[r²SCAN] cubic La3Li3Sb4 (I-43d, #220): shear modulus G = 33 GPa, Young's modulus = 80 GPa
[the study of doping limits (r2SCAN, against HSE06's band edges)] trigonal CdSb2O6 (P312, #149): n-type doping limit below the conduction band minimum = -1.17 eV, p-type pinning level E_pin − E_VBM = 1.90 eV
[an optimally tuned hybrid (PBE-based)] Y4Bi4AuRhSn6O28 (P1): short-range HFX fraction αSR (tuned) = 14.8 %, spread of the Wannier function used for tuning = 1.06 Å²
[r2SCAN+rVV10] B3AsO6 (Cc): bulk modulus B0 = 30 GPa
[r2SCAN+U] monoclinic iron orthotitanate (C2/m, #12): ΔEf = -2.25 eV/atom [experiment: Fe2TiO4 (spinel, Fd-3m): formation enthalpy -356 kcal/mol (298 K)]
[r2SCANh] cubic WSc6N8 (Fm-3m, #225): net magnetic moment μ = 0.00 μ_B/atom
[r2SCANh] cubic MnNi7O8 (Fm-3m, #225): net magnetic moment μ = 0.19 μ_B/atom
[HSE06] cubic tantalum pentoxide (Pm-3m, #221): average volume per atom = 31.7 Å^3/atom [experiment: Ta2O5 (Pmmm): volume 12.73 Å³/atom (diffraction)]